Simulation summary

trigonal GeV2S4 (#164) by HSE06 => calculated least direct gap 1.83 eV
BeMnAl2O6 (P21/c) by HSE06 => calculated least direct gap 3.81 eV, density 4.21 g/cm³, energy above competing phases 3 meV/atom
tetragonal Cu2CrO5 (copper chromium oxide) (#88) by HSE06 => calculated least direct gap 2.91 eV, density 4.62 g/cm³, energy above competing phases 108 meV/atom
orthorhombic CoMoF7 (cobalt molybdenum fluoride) (#74) by HSE06+D3 => calculated least direct gap 2.42 eV, density 3.49 g/cm³
tetragonal Mn13O24P2 (#98) by HSE06 => calculated least direct gap 1.73 eV, density 4.68 g/cm³
triclinic Sb2SiSe7 (#1) by r²SCAN+rVV10 => calculated least direct gap 0.75 eV
Ca2PdIrF8 (P-1) by HSE06 => calculated least direct gap 1.67 eV, density 4.87 g/cm³
orthorhombic Ag2SiSe3 (#36), no spin by r²SCAN+rVV10 => calculated least direct gap 1.24 eV
monoclinic Bi2Sn2O5 (bismuth tin oxide) (#4) by r²SCAN+rVV10 => calculated least direct gap 0.35 eV
monoclinic ZnCu2GeS4 (#7) by HSE06 => calculated least direct gap 2.01 eV, calculated band gap with spin-orbit coupling 2.01 eV [lab value: ZnCu2GeS4 (phase not stated): band gap 2.04 eV; ZnCu2GeS4 (Pmn21): smallest direct gap 2.38 eV (300 K, electrolyte electroreflectance)]
tetragonal Rb3RhO2 (rubidium rhodium oxide) (#92) by HSE06 => calculated least direct gap 3.05 eV
CuMoO3 (C2/c) by r²SCAN+rVV10 => calculated least direct gap 0.43 eV